Q: What does r²SCAN give for Mg2Pd3Au (P4/mmm, #123)?
A: The magnetic moment is 0.0 μB per atom.

Task: estimate the r²SCAN result for Rb2AgScCl6 (Fm-3m, #225).
Answer: crystallographic density Dx 3.20 g cm⁻³, formation energy with respect to competing phases -4 meV/atom and cohesive energy 3.66 eV atom⁻¹

Q: What does r²SCAN, with independent particles give for Na2Zn2Al (Immm, #71)?
A: The 193 nm k value of the film is 1.52 and the optical constant n of the film at a wavelength of 193 nm is 0.43.

Task: estimate the r²SCANh result for BeAl2O4 (Pnma).
Answer: calculated Eg^dir 8.37 eV, crystallographic density Dx 3.74 g cm⁻³ and formation energy with respect to competing phases -17 meV/atom
In experiments on it, the band gap is 9.0 eV (single crystal, 300 K, estimate from VUV reflection and luminescence excitation spectra) and the density is 3.76 g/cm³.

Task: estimate the G0W0 from r²SCAN result for Pd2SbTe (P-6m2).
Answer: G0W0 electron lifetime at 2 eV 6.0 fs, hot-electron inelastic mean free path at 2 eV calculated with G0W0 4.0 nm, hot-electron inelastic mean free path at 5 eV calculated with G0W0 2.1 nm, τh at 2 eV (G₀W₀) 8.4 fs and hot-hole inelastic mean free path λh at 2 eV from one-shot GW 3.4 nm

Q: What does optB86b-vdW give for Pb3As2 (R-3m, #166)?
A: The enthalpy of formation is 0.0 eV atom⁻¹.

Q: What does HSE give for Cu2AlBSe4 (I-4, #82)?
A: The calculated electronic band gap is 2.6 eV.

Q: What does r²SCAN give for the (011) surface of LaCuTeS (P21/c)?
A: The surface energy σ is 0.6 J m⁻².

Task: estimate the G0W0 with spin-orbit coupling result for SrSi2O5 (Cmce, #64).
Answer: calculated electronic band gap 7.7 eV

Task: estimate the r²SCAN+rVV10 result for Ag2HgGeTe2Se2 (C2).
Answer: enthalpy of formation -0.2 eV atom⁻¹

Q: What does rev-vdW-DF2 give for joséite-B (Bi4Te2S)?
A: The volume is 33 Å³ per atom.

Task: estimate the r²SCAN result for the (112) surface of Ti5InSb2 (I4/mcm, #140).
Answer: surface energy σ 1.6 J m⁻²

Task: estimate the HSE result for LaCoN3 (P2_1/c, #14).
Answer: calculated electronic band gap 0.5 eV

Q: What does r²SCAN give for TmAgW2O8 (I-4, #82)?
A: The volume is 13 Å³ per atom.

Task: estimate the the Boltzmann equation for a metal (r²SCAN, scaled by Ziman's formula, with PBEsol's spin-orbit correction) result for Ti3TlN (Cmcm).
Answer: r2SCAN Ziman electron-phonon resistivity at 77 K, SOC-corrected where applicable 5.60 μΩ-cm

Q: What does r²SCAN give for NbVO5 (Cc)?
A: The crystallographic density Dx is 3.68 g cm⁻³, the formation energy with respect to competing phases is 22 meV/atom and the cohesive energy is 6.31 eV atom⁻¹.

Q: What does r²SCAN give for pyrite CuS2?
A: The enthalpy of formation is -0.2 eV atom⁻¹.

Q: What does r²SCAN give for ScTi2N3 (P-3m1)?
A: The enthalpy of formation is -2.0 eV atom⁻¹.

Q: What does r²SCAN+rVV10 give for HfNi2Al5 (I4/mmm, #139)?
A: The crystallographic density Dx is 6.30 g cm⁻³, the formation energy with respect to competing phases is 9 meV/atom, the cohesive energy is 4.98 eV atom⁻¹ and the density of states at the Fermi level is 0.28 per eV per atom.

Q: What does r²SCAN give for Li2B2S5 (Cmcm)?
A: The lattice thermal conductivity along the a axis at 300 K from the Boltzmann transport equation with r2SCAN is 2.57 W/(m·K), the b-axis lattice thermal conductivity at 300 K from the Boltzmann transport equation with r2SCAN is 1.75 W/(m·K), the κL along c at 300 K (r2SCAN-BTE) is 2.52 W/(m·K), the Λ at κ_cum/κL = 0.5 (r2SCAN phonon BTE, 300 K) is 19.8 nm, the κL (avg., isotopically pure, 300 K, r2SCAN-BTE) is 2.31 W/(m·K) and the relative weight of four-phonon processes in the scattering of heat-conducting phonons at 300 K (r2SCAN Boltzmann transport) is 13.0 %.

Task: estimate the r²SCAN+rVV10 result for Pd2SnSe3 (P-3m1, #164).
Answer: Ep,mid/Ep,max of the three principal plasma energies 1, solar absorptance of a flat surface 40 %, visible light transmittance of a film 10 nm thick 20 %, localised surface plasmon Q factor (−ε1/ε2) for 633 nm light 0.00, optical reflectance for 633 nm light 58 % and reflectance difference between polarizations at 633 nm 1 points

Task: estimate the HSE result for Ba2GdCu3O6 (P4/mmm, #123) (temperature: 300).
Answer: τ_4ph⁻¹/τ_tot⁻¹ for heat-carrying phonons at T = 300 K (HSE06, Boltzmann equation) 9.9 % and MFP below which phonons contribute 50% of κ_lat at 300 K (HSE06, BTE) 13.1 nm

Task: estimate the r²SCAN+U result for Li3Cr2VO6 (C2/m).
Answer: highest magnetic moment on any atom 2.41 μ_B, magnetization 0.00 T and FM stabilisation energy against the most favourable competing order -50 meV per magnetic atom

Q: What does r²SCAN give for ZrVO4 (C2/c, #15)?
A: The bulk modulus B is 233 GPa.